Simulation summary

* Sn5Se2Te3 (R-3m): PET-MAD-S 1.6 (machine-learned potential) volume 30 A^3/atom
* AlBN2 (R3m), +2% biaxial strain in the (0001) plane: GGA-PBEsol volume 8 A^3/atom
* hcp Ru (P6₃/mmc, #194): MACE-MPA-0 (machine-learned potential) volume 14 A^3/atom; vs experiment: volume = 13.55 Å³/atom (diffraction)
* TiSnS₄ (P3̄m1, #164): PET-MAD-S 1.6+D3(BJ) (machine-learned potential) volume 21 A^3/atom
* Ga4AlP5 (Imm2), -1% biaxial strain in the (010) plane: GGA-PBE volume 21 A^3/atom
* Mg₁₄SiSb (Amm2, #38): GGA-PBE volume 22 A^3/atom
* In₂B₂N₃P (P3m1, #156): PBE+D3(BJ) volume 13 A^3/atom
* ordered Ta₀.₅Nb₀.₅N (Pmm2, #25), -1% biaxial strain in the (010) plane: GGA-PBE volume 11 A^3/atom